VTaN$_2$ in P321, #150 | WC (remark: doubtful: it includes the strain energy of another functional's geometry) | ΔH$_f$: -1.21 eV/atom
AlInZn in P4/nmm, #129 | PBEsol | ΔH$_f$: 0.05 eV/atom
BeZn2STe2 in P63mc | PBE0 | calculated smallest direct gap: 2.137 eV
PbMgSSe in C2/m, #12 | HISS | calculated band gap: 1.72 eV
GaAu$_4$Hf in Cmmm, #65 | HSE03 | calculated band gap: 0.00 eV
Sn$_3$Ge$_2$SiN$_8$ in R3m, #160 | PET-OMat-S (machine-learned potential) | ΔH$_f$: 0.06 eV/atom
face-centered cubic gold, uniaxial strain ε = +1.5% along [111] | WC (remark: doubtful: the k-mesh, or the interpolation on it, may be too coarse) | mean atomic volume: 17.4 Å^3/atom [measured: unstrained Au (Fm-3m): volume 16.88 Å³/atom (293 K, diffraction)]
Al$_2$Sr in I4$_1$/amd, #141, at the lattice parameters of SrZn$_2$ | PBEsol | ρ$_{0λ}$ along c: 15.91 10⁻¹⁶ Ω m²